Simulation summary

Ni3Al4(0 0 1) in C2/m, thickness t = 4.5 Å / PBEsol / WF 4.51 eV
In2TeSe, As substituting for Te in a sheet, 1 in 9 / PBEsol (remark: doubtful) / WF 5.32 eV
Co2Pd(1 0 0) in Immm, thickness t = 3.9 Å / PBEsol / WF 4.59 eV
HfWC(11-20) in P3m1, thickness t = 4.6 Å / PBE / WF 3.51 eV
TiSnSe4 in Pmn21, two-dimensional structure, 4-layer slab / r2SCAN / WF 5.98 eV
hexagonal graphite (C), two-dimensional structure, 5-layer slab / rev-vdW-DF2 (remark: doubtful) / WF 4.47 eV; vs experiment: C (graphene, P63/mmc): work function = 4.6 eV (monolayer)
CuAl2S4, two-dimensional structure / PBE+D3 (remark: doubtful) / WF 6.69 eV
Zr2NbC2N(10-10) in P-3m1, thickness t = 8.4 Å / r2SCAN+SOC / WF 3.70 eV
Cu3Au-type MnZn3(1 1 1), thickness t = 6.6 Å / PBE (remark: not the ground state) / WF 4.35 eV
B2 CoFe(1 1 0), thickness t = 4.0 Å / PBE / WF 4.69 eV
Hf2Ta3C5(1 1 0) in I4/mmm, thickness t = 6.8 Å / PBE / WF 3.43 eV
MgCuAl2(0 0 1) in Cmcm, thickness t = 10.6 Å / PBEsol / WF 4.21 eV